NaCl-type erbium monoantimonide, under biaxial strain of -1% in the (111) plane by DFT (PBE) → volume 30.2 Å³ per atom [lab value: unstrained ErSb (Fm-3m): volume = 28.46 Å³/atom (diffraction)]
K4AsF (space group No. 166) by SevenNet-0 (machine-learned potential) (remark: doubtful: it relaxed to a cell whose proportions differ from the given one's by over 8%) → elastic constant C11 21.18 GPa, elastic constant C12 15.28 GPa, elastic constant C13 17.53 GPa, elastic constant C33 33.55 GPa, elastic constant C44 6.66 GPa
CuAgCr2Ti2S8 (space group No. 44), +3% strain applied along the [100] axis by DFT (PBEsol) → net magnetic moment 0.43 μB per atom
ZrSnS2Se2 (space group No. 156), +2% strain applied along the [1-100] axis by PBE+D3(BJ) (remark: doubtful) → mean electron effective mass 0.43 electron masses
IrCu2 (space group No. 164), under biaxial strain of -1.5% in the (0001) plane by DFT (PBEsol) (remark: doubtful) → mean Fermi velocity 4.819 10⁵ m/s, mean in-plane stress, positive in tension -8.206 GPa
Li4AsF (space group No. 166) by DFT (PBEsol) → calculated band gap 1.35 eV
SnGeSb4Te8, sheet, +2% biaxial strain in its plane by MACE-MPA-0 (machine-learned potential) → energy relative to the unstrained cell 4.675 meV/atom, mean in-plane stress, positive in tension 1.529 N/m
CdHgZn2S4 (space group No. 156) by PET-OMat-S (machine-learned potential) (remark: without LO-TO splitting) → highest zone-center phonon frequency 315 cm⁻¹
Ag2GeO3 (space group Cmc21) by DFT (PBE) → formation energy -0.77 eV per atom
Lu4Se3S (space group Pm-3m) by WC (remark: doubtful) → density of states within about 0.2 eV of the Fermi level 0.427 states/eV per atom
Pb4CI4 (space group No. 139) by DFT (PBEsol) → volume 30.2 Å³ per atom
indium(II) selenide (InSe), 2D slab, both in-plane lattice constants changed by +2% by PET-OMat-S (machine-learned potential) → lowest optical phonon at the zone centre (negative if imaginary) 35.54 cm⁻¹
CuAu-I ordered InGaAs2 (space group P-4m2) by DFT-LDA → volume 24.9 Å³ per atom
cubic trilithium antimonide by r2SCAN meta-GGA → volume 17.6 Å³ per atom [lab value: volume = 17.64 Å³/atom (diffraction)]
Sn2Se3S (space group R-3m) by r2SCAN meta-GGA → mean electron effective mass 0.34 electron masses
ordered Sn0.875Si0.125 (space group No. 215) by GFN1-xTB (tight binding) → shear modulus (Hill average) 18.40 GPa, Young's modulus (Hill average) 50.13 GPa, elastic constant C11 77.68 GPa, elastic constant C12 52.35 GPa, elastic constant C44 23.63 GPa